First-principles data

## MoCu3S4 (P-42m)
PBEsol results
V/N: 18.2 Å³ per atom

## MgNa2SnS4 (P-42m), on the lattice of MgAg2SnS4
rSCAN results
remark: doubtful
harmonic average of the effective mass of holes over crystal directions: 2.325 m_e

## RbNa2Au3BiP (R3m)
SevenNet-0 (machine-learned potential) results
remark: doubtful: it relaxed to a cell whose proportions differ from the given one's by over 8%
V/N: 28.4 Å³ per atom

## C2H8Cl2N4O2Zn (P-1)
TM results
remark: doubtful: it includes the strain energy of another functional's geometry
formation energy per atom: -0.65 eV atom⁻¹

## TiVSnS6 (R3)
BEEF-vdW results
V/N: 22.5 Å³ per atom

## Pd7AlGe2 (I4/mmm)
LDA results
density of electronic states g(E) within roughly 0.2 eV on either side of the Fermi level: 0.298 states/eV per atom

## ZnAu2Ga (P6_3/mmc), at 10 GPa
vdW-DF3-opt2 results
computed E_gap: 0.00 eV

## K2UO4 (Cmmm)
r2SCAN results
harmonic average of the effective mass of holes over crystal directions: 4.357 m_e

## Ba2Y2O5 (C2/m)
vdW-DF2 results
effective mass of electrons: 0.73 m_e

## CrCo2Ni9 (P4/mmm)
PBEsol results
C44: 152.6 GPa
Poisson's ratio νH in the Hill approximation: 0.292
speed of sound (longitudinal, polycrystalline): 6.397 km s⁻¹
transverse wave speed cT in a polycrystalline solid: 3.467 km s⁻¹
Debye temperature from elastic wave velocities: 526.2 K

## CrNb9 (P4/mmm)
BEEF-vdW results
computed E_gap: 0.00 eV

## CsKSb3 (Fmmm)
r2SCAN results
formation energy per atom: -0.48 eV atom⁻¹

## CuSbS2 (R3m)
MACE-MPA-0 (machine-learned potential) results
remark: without LO-TO splitting
highest phonon wavenumber at q = 0 (without LO–TO splitting): 325 cm⁻¹
experimental value: CuSbS2 (chalcostibite, Pnma): highest zone-centre phonon 335 cm⁻¹ (film, Raman)

## Si5GeP8 (Cc)
PBEsol results
effective mass of electrons: 0.41 m_e

## Hf3V4N7 (C2/m)
PBEsol+DMFT results
largest screened d-shell local moment in the paramagnetic phase: 0.302 Bohr magnetons
maximum equal-time d-shell moment: 1.747 Bohr magnetons
quasi-particle mass in units of the bare band mass: 1.446

## Zr6RuIn2 (P-62m)
HSEsol results
density of electronic states g(E) within roughly 0.2 eV on either side of the Fermi level: 0.887 states/eV per atom
G_Hill: 44.96 GPa
E_Hill: 119.0 GPa
C11: 169.2 GPa
C12: 100.5 GPa
C13: 73.75 GPa

## Pb2SnS3 (Pmmn), -1% biaxial strain in the (001) plane
HSE06 results
length of lattice vector a: 4.140 Å
b: 12.41 Å
cell length c: 6.128 Å
calculated density: 6.639 g/cm³
average nearest-neighbour interatomic distance: 2.729 Å
minimum first-shell distance around Pb: 2.799 Å

## ScAl3N4 (R3m), -1.5% biaxial strain in the (11-20) plane
MACE-MPA-0 (machine-learned potential) results
V/N: 11.4 Å³ per atom

## C3H6N8 (P-1)
r²SCAN+D3(BJ)-ATM results
remark: doubtful
effective mass of electrons: 4.20 m_e

## Si2CGe (Cm), -0.75% biaxial strain in the (001) plane
r2SCAN results
d_max from Si to its first coordination shell: 2.320 Å
strain perpendicular to the (001) plane: 0.414 %

## Sc3InAl2N6 (Amm2), -1.2% uniaxial strain along [010]
HSE06 results
V/N: 10.6 Å³ per atom

## Sc2Si4O11 (P-1), at 3 GPa
r²SCAN+rVV10 results
effective mass of electrons: 1.33 m_e

## MoWCoNi2Si4 (C2), at 12 GPa
BEEF-vdW results
V/N: 13.4 Å³ per atom

## C18H10F3NO6S4 (P-1), at 1 GPa
M06-HF results
computed lowest direct bandgap: 6.718 eV

## PoCl2 (Fm-3m)
LDA results
density of electronic states g(E) within roughly 0.2 eV on either side of the Fermi level: 1.001 states/eV per atom
mean magnitude of the group velocity on the Fermi surface: 4.750 10⁵ m/s
relative energy E_rel (reference: P4/mmm structure): 141.3 meV/atom

## CoIn2Si2 (C2/m)
MACE-MPA-0 (machine-learned potential) results
G_Hill: 28.98 GPa
E_Hill: 77.50 GPa
Poisson's ratio νH in the Hill approximation: 0.337
speed of sound (longitudinal, polycrystalline): 4.231 km s⁻¹
transverse wave speed cT in a polycrystalline solid: 2.098 km s⁻¹
Debye temperature from elastic wave velocities: 270.6 K

## BaSrZr2O6 (R3m), at 5 GPa
HSE06 results
computed E_gap: 4.93 eV

## Hg4Zn4SeSTe6 (P1), +2.4% biaxial strain in the (001) plane
Stillinger-Weber (force field) results
V/N: 29.8 Å³ per atom

## Na5InF8 (C2/m), on the lattice of Ag5InF8
HSE06 results
computed lowest direct bandgap: 6.671 eV

## Sn3SbO4F3 (R3)
SevenNet-l3i5 (machine-learned potential) results
bulk modulus B0: 12 GPa

## CdBe4S2Se3 (I-4m2)
HSE06 results
computed E_gap: 3.04 eV

## BaSc2FeO6 (R-3)
MACE-MPA-0 (machine-learned potential) results
V/N: 14.5 Å³ per atom